DFT results

We ran PET-OMat-S (machine-learned potential) on MoWGe$_2$Si$_2$ (I4$_1$md, No. 109) and found that its volume is 14.5 Å³ per atom.

When zincblende aluminium phosphide is calculated with GGA-PBEsol, the volume is 20.5 Å³ per atom.

We ran GGA-PBE on SnSiGe2O8 (P2/m) and found that its volume is 10.0 Å³ per atom.

We ran GGA-PBEsol on Hf2ZrCN (R3m) and found that its volume is 14.4 Å³ per atom.

When ZrS2 (Pnma) is calculated with SevenNet-l3i5 (machine-learned potential), the volume is 18.2 Å³ per atom.

We ran PET-MAD-S 1.6 (machine-learned potential) on BAlNP (R3m) and found that its volume is 11.5 Å³ per atom.

We ran GGA-PBE on ScAu$_2$ (I4/mmm, No. 139) and found that its volume is 18.8 Å³ per atom.

We ran GGA-PBE on MgO (magnesia) and found that its volume is 9.8 Å³ per atom. When it is measured, the volume is 9.33 Å³/atom (diffraction).

When AlIn$_2$GaAs$_4$ (P$\bar{4}$2m, No. 111) is calculated with DFT-LDA, the volume is 24.8 Å³ per atom.

We ran GGA-PBE on Zr$_2$Pt$_2$SiGe$_3$ (Pm, No. 6) and found that its volume is 17.8 Å³ per atom.

We ran rigid-ion Morse (force field) on alpha-cristobalite silicon dioxide (P4$_1$2$_1$2, No. 92) and found that its volume is 13.3 Å³ per atom. Experimentally, it has a volume of 14.11 Å³/atom (10 K, diffraction).

We ran PET-OMat-S (machine-learned potential) on Zr$_3$SiC$_4$ (P6$_3$mc, No. 186) and found that its volume is 14.3 Å³ per atom.